According to r2SCAN+rVV10, Mg3In2Se6 in No. 146 has a lattice thermal conductivity along the a axis at room temperature from the Boltzmann transport equation with r2SCAN of 3.21 W/(m·K), a r2SCAN lattice thermal conductivity κL in the b direction at room temperature from the phonon Boltzmann equation of 3.21 W/(m·K), a lattice thermal conductivity along [001] at room temperature obtained by solving the BTE with r2SCAN force constants of 3.88 W/(m·K), a phonon mean free path at 50% cumulative lattice thermal conductivity at room temperature (BTE, r2SCAN) of 80.7 nm, an average lattice thermal conductivity κL at room temperature without isotope scattering (Boltzmann transport equation, r2SCAN) of 3.48 W/(m·K) and a four-phonon scattering rate of heat-carrying phonons normalized to their total rate at room temperature (Boltzmann equation, r2SCAN functional) of 9.5 %.
According to r2SCAN meta-GGA, cubic CdF2 has a lattice thermal conductivity along the a axis at room temperature from the Boltzmann transport equation with r2SCAN of 4.46 W/(m·K), a r2SCAN lattice thermal conductivity κL in the b direction at room temperature from the phonon Boltzmann equation of 4.46 W/(m·K), a lattice thermal conductivity along [001] at room temperature obtained by solving the BTE with r2SCAN force constants of 4.46 W/(m·K), a phonon mean free path at 50% cumulative lattice thermal conductivity at room temperature (BTE, r2SCAN) of 3.4 nm, an average lattice thermal conductivity κL at room temperature without isotope scattering (Boltzmann transport equation, r2SCAN) of 4.48 W/(m·K) and a four-phonon scattering rate of heat-carrying phonons normalized to their total rate at room temperature (Boltzmann equation, r2SCAN functional) of 8.9 %. In the lab, CdF2 (Fm-3m) shows a thermal conductivity of 4.4 W/(m K) (300 K, steady-state longitudinal heat flow).
According to r2SCAN meta-GGA, HgBe3Te4 in No. 215 has a lattice thermal conductivity along the a axis at room temperature from the Boltzmann transport equation with r2SCAN of 6.60 W/(m·K), a r2SCAN lattice thermal conductivity κL in the b direction at room temperature from the phonon Boltzmann equation of 6.60 W/(m·K), a lattice thermal conductivity along [001] at room temperature obtained by solving the BTE with r2SCAN force constants of 6.60 W/(m·K), a phonon mean free path at 50% cumulative lattice thermal conductivity at room temperature (BTE, r2SCAN) of 52.7 nm, an average lattice thermal conductivity κL at room temperature without isotope scattering (Boltzmann transport equation, r2SCAN) of 6.86 W/(m·K) and a four-phonon scattering rate of heat-carrying phonons normalized to their total rate at room temperature (Boltzmann equation, r2SCAN functional) of 12.5 %.
At the r2SCAN meta-GGA level, Ca2ZnO3 in No. 36 shows a lattice thermal conductivity along the a axis at room temperature from the Boltzmann transport equation with r2SCAN of 7.82 W/(m·K), a r2SCAN lattice thermal conductivity κL in the b direction at room temperature from the phonon Boltzmann equation of 8.87 W/(m·K), a lattice thermal conductivity along [001] at room temperature obtained by solving the BTE with r2SCAN force constants of 17.74 W/(m·K), a phonon mean free path at 50% cumulative lattice thermal conductivity at room temperature (BTE, r2SCAN) of 36.5 nm, an average lattice thermal conductivity κL at room temperature without isotope scattering (Boltzmann transport equation, r2SCAN) of 11.68 W/(m·K) and a four-phonon scattering rate of heat-carrying phonons normalized to their total rate at room temperature (Boltzmann equation, r2SCAN functional) of 5.0 %.